Simulation summary

Q: What does HISS give for trigonal Pb2SSnTe2 (No. 156) (at 6 GPa)?
A: The computed Eg is 0.4 eV.

Task: estimate the PET-MAD-S 1.6 (machine-learned potential) result for hexagonal GeSi (No. 186) (+1% biaxial strain in the (10-10) plane, other dimensions held).
Answer: elastic strain energy 2.655 meV/atom and half-trace of the in-plane stress tensor (compression negative) 1.903 GPa

Q: What does PBEsol give for tetragonal LaOsSc (No. 129)?
A: The volume per atom is 23 A^3/atom.

Q: What does HSE12 give for monoclinic HfK2Li2Se4 (No. 12) (remark: doubtful)?
A: The CBM effective mass is 0.47 m_e.

Q: What does BEEF-vdW give for rhombohedral Al2B6Mg (No. 166)?
A: The enthalpy of formation is -0.1 eV/atom.

Task: estimate the PET-OMat-S (machine-learned potential) result for tetragonal NbTaZr (No. 107) (remark: without LO-TO splitting).
Answer: highest phonon wavenumber at q = 0 (without LO–TO splitting) 191 cm^-1

Q: What does HSE06 give for cubic CuInPd2 (No. 225) (on the lattice of HfPd2In)?
A: The computed Eg is 0.0 eV.

Task: estimate the PET-OMat-S (machine-learned potential) result for Nb3Ta4Mo (P4/mmm) (remark: without LO-TO splitting).
Answer: highest phonon wavenumber at q = 0 (without LO–TO splitting) 208 cm^-1

Task: estimate the HSE06+BSE result for MgLaLuSiO6 (R3) (remark: doubtful).
Answer: exciton binding energy (lowest direct state) 0.898 eV, lowest dipole-allowed exciton energy 6.057 eV and n at 589 nm including e–h interaction 2.065

Q: What does HSE06 give for tetragonal Au2MgMnN2Pd4 (No. 139) (remark: not the ground state)?
A: The volume per atom is 14 A^3/atom.

Q: What does WC give for alpha-Ga2O3 (R-3c) (+4.5% uniaxial strain along [1-100], other dimensions held)?
A: The computed Eg is 2.2 eV.
Experimentally, unstrained Ga2O3 (α, corundum, R-3c) has a band gap of 5.1 eV.

Q: What does r²SCAN+D3(BJ) give for tetragonal MgP4Si2Zn (No. 82)?
A: The CBM effective mass is 0.33 m_e.

Task: estimate the SevenNet-l3i5 (machine-learned potential) result for NbVRh2Pt2Zn2 (C222).
Answer: volume per atom 15 A^3/atom

Task: estimate the PET-OMAD-S (machine-learned potential) result for PbYAgS2Se (Cmcm).
Answer: volume per atom 23 A^3/atom

Q: What does HSE06 give for tetragonal Ge2O8TaY (No. 119) (on the lattice of ScGe2TaO8)?
A: The computed smallest valence-to-conduction band gap at the same k-point is 5.780 eV.

Q: What does r2SCAN give for AuSn2 (Fm-3m)?
A: The ρ_calc is 9.498 g/cm3, the mean nearest-neighbor separation is 2.911 angstrom, the a-axis lattice constant is 6.722 angstrom and the average of the 8 shortest interatomic distances from the Au site is 2.911 angstrom.
In the lab, AuSn2 (ε, orthorhombic, Pbca) shows a density of 10.07 g/cm³.

Q: What does r2SCAN give for orthorhombic Ag2MoTa4W (No. 38)?
A: The electronic DOS in a window of about ±0.2 eV centered on the Fermi energy is 0.737 states/eV per atom.

Task: estimate the B1WC result for tetragonal As4BeCaSi2 (No. 82).
Answer: computed smallest valence-to-conduction band gap at the same k-point 1.635 eV

Q: What does PBEsol give for rhombohedral InO2Rb (No. 160)?
A: The volume per atom is 15 A^3/atom.

Q: What does HSE06 give for trigonal Y2O2Se (yttrium oxyselenide) (No. 164) (+3.6% biaxial strain in the (0001) plane, other dimensions held)?
A: The computed smallest valence-to-conduction band gap at the same k-point is 3.383 eV.

Q: What does EAM (force field) give for hcp Al (P63/mmc)?
A: The lowest optical-branch frequency at the BZ center (negative for an imaginary mode) is 131.9 cm^-1.

Task: estimate the PET-MAD-S 1.6 (machine-learned potential) result for Ta3Rh5 (Amm2).
Answer: volume per atom 15 A^3/atom

Task: estimate the LDA result for Cd6Te5S (I222).
Answer: electronic DOS in a window of about ±0.4 eV centered on the Fermi energy 0.072 states/eV per atom

Q: What does r²SCAN+rVV10 give for monoclinic AlSiTe3 (No. 12) (+1.5% biaxial strain in the (001) plane)?
A: The longest Al–neighbour distance in the first coordination sphere is 2.865 angstrom and the strain perpendicular to the (001) plane is -0.642 %.

Task: estimate the M05 result for tetragonal BrClNa2 (No. 123).
Answer: computed Eg 7.1 eV

Q: What does PBEsol give for tetragonal Ca3In2O6 (No. 139) (at 6 GPa)?
A: The computed smallest valence-to-conduction band gap at the same k-point is 2.075 eV.

Q: What does r²SCAN+D4+SOC give for K2AuBr2Cl2 (Cmmm)?
A: The volume per atom is 31 A^3/atom.

Q: What does HSE06 give for monoclinic Ta5W (No. 12)?
A: The computed Eg is 0.0 eV.

Q: What does AM05 give for M'-type lutetium tantalate?
A: The computed smallest valence-to-conduction band gap at the same k-point is 4.324 eV.

Q: What does N12-SX give for cristobalite-type aluminium phosphate (No. 82) (+0.75% uniaxial strain along [100])?
A: The volume per atom is 17 A^3/atom.
As measured, unstrained AlPO4 (P3121) has a volume of 12.86 Å³/atom (diffraction).

Task: estimate the SG4 result for rhombohedral PdSi2Zr (No. 166).
Answer: in-plane ρλ product 22.29 10⁻¹⁶ Ω m² and ρλ along the c-axis 18.74 10⁻¹⁶ Ω m²

Task: estimate the PBEsol result for trigonal BaIrO6Si (No. 149) (-1% uniaxial strain along [11-20]).
Answer: magnetic moment per atom 0.1 Bohr magnetons per atom